| Formula | Space group | System | observed | Functional | Remark | Result |
|---|---|---|---|---|---|---|
| MoTi2 | Cmcm, no. 63 | - | - | r²SCAN | without LO-TO splitting | top zone-centre optical mode 264 cm-1 |
| Se2Te5Zn7 | C2/m, no. 12 | - | - | r²SCAN | - | mean density of states in a window of roughly ±0.4 eV centred on EF 0.178 states/eV per atom |
| CCrFe2Sn | P4/mmm, no. 123 | uniaxially strained by +1.5% along [001] | - | r²SCAN | - | average lateral strain -0.169 % |
| Ga5P4As | Imm2 | - | - | r²SCAN+D3(BJ) | - | V/N 20.4 Å3/atom |
| wolframite indium niobate | - | - | a = 4.836, b = 5.771, c = 5.144 Å (powder X-ray diffraction, on the paper's own axes) | r²SCAN | - | lattice constant a 4.862 Å; b 5.803 Å; cell parameter along the c axis 5.158 Å; mass per unit volume 6.202 g/cm³; ⟨dNN⟩ 1.955 Å; conventional-cell β 91.03 degrees |
| Pd (palladium) | Fm-3m, no. 225 | (111) in-plane biaxial strain of -0.75% | unstrained Pd (Fm-3m): volume = 14.75 Å³/atom (diffraction) | PET-MAD-S 1.6 (machine-learned potential) | - | V/N 14.8 Å3/atom |
| Cd6Te5Se | Cm | +0.75% biaxial strain in the (010) plane | - | HSE | - | computed energy band gap 1.29 eV |
| C2PtSc | P4/nmm, no. 129 | - | - | HSE | - | computed energy band gap 0.00 eV |
| AuF5Sr | P-1, no. 2 | - | - | GGA-PBEsol | doubtful | hole eff. mass (directional harmonic avg.) 1.344 mₑ |
| VSnS2Se2 | P-3m1 | - | - | rVV10 | - | ΔEf -0.53 eV per atom |
| Al2Ga3N4P | Imm2, no. 44 | - | - | GW (G0W0 from r²SCAN) | - | computed energy band gap 1.50 eV |
| In3SbTe2 (IST) | Immm, no. 71 | same cell size and shape as Sc3SbTe2 | - | OFR2 | - | mean density of states in a window of roughly ±0.2 eV centred on EF 0.262 states/eV per atom |
| NiB (nickel monoboride) | Pnma, no. 62 | - | NiB (Cmcm): volume = 8.02 Å³/atom (diffraction) | GGA-PBEsol | - | V/N 7.9 Å3/atom |
| Fe2Hf3Ni | P4/mmm, no. 123 | - | - | LAK | doubtful: it includes the strain energy of another functional's geometry | ΔEf -0.03 eV per atom |
| Pb4CdSe5 | I4/m | - | - | GFN1-xTB (tight binding) | - | V/N 25.8 Å3/atom |
| CNb2O3Zr2 | Cmmm, no. 65 | same cell size and shape as Zr2Nb2CN3 | - | PBEsol+DMFT | - | highest long-lived on-site d-electron moment in the paramagnetic (PM) phase 0.185 μB; maximum short-time (τ = 0) d-shell moment 1.607 μB; quasiparticle mass renormalisation 1.140 |
| BaSrSi | F-43m | - | - | MS2 | - | V/N 39.7 Å3/atom |
| AgAuCl6 | P312, no. 149 | - | - | MACE-MPA-0 (machine-learned potential) | - | V/N 24.5 Å3/atom |
| MgBe2Zn2Te5 | R3m | - | - | r²SCAN | without LO-TO splitting | top zone-centre optical mode 479 cm-1 |
| BeHSbSr | P3m1, no. 156 | uniaxially strained by +3% along [0001] | - | r²SCAN | - | V/N 19.6 Å3/atom |
| AlGa3NPSb2 | Pm, no. 6 | - | - | WC | - | ΔEf -0.23 eV per atom |
| Ir2B | Pnnm | - | - | PET-OMAD-S (machine-learned potential) | without LO-TO splitting | top zone-centre optical mode 625 cm-1 |
| Be4CsP3 | P4/mmm, no. 123 | uniaxially strained by +2% along [100] | - | GGA-PBEsol | - | V/N 16.8 Å3/atom |
| B4PAsSb2 | Amm2 | -1.5% biaxial strain in the (010) plane | - | GGA-PBEsol | - | computed energy band gap 0.38 eV |
| CaPdRuGe2 | I-4m2 | - | - | HSE | - | frequency of the lowest Γ-point optical mode (negative values denote imaginary frequencies) 146.2 cm-1 |
| NbSi6TaW | Fmm2, no. 42 | - | - | HSE | - | computed energy band gap 0.00 eV |
| Ag5La | F-43m, no. 216 | - | - | HSE | - | ΔEf -0.20 eV per atom |
| Rh3V | P6_3/mmc, no. 194 | - | - | WC | - | computed energy band gap 0.00 eV |
| Pd3W | I4/mmm, no. 139 | - | - | GGA-PBEsol | - | ab-plane electron-phonon resistivity at 300 K 13.34 μΩ·cm; phonon-limited electrical resistivity ρc at 300 K 41.46 μΩ·cm; EPC constant λ 0.320; average distance an electron travels between collisions at 300 K 6.697 nm |
| FeNi3S4 | P-43m, no. 215 | - | - | r²SCAN | doubtful | ΔEf -0.48 eV per atom |
| Ga2Al2PBi3 | Amm2 | - | - | PET-OMat-S (machine-learned potential) | - | V/N 30.1 Å3/atom |
| Mn2Sb2Sr | I4/mmm, no. 139 | under an applied pressure of 0.5 GPa | - | HSE | - | V/N 27.1 Å3/atom |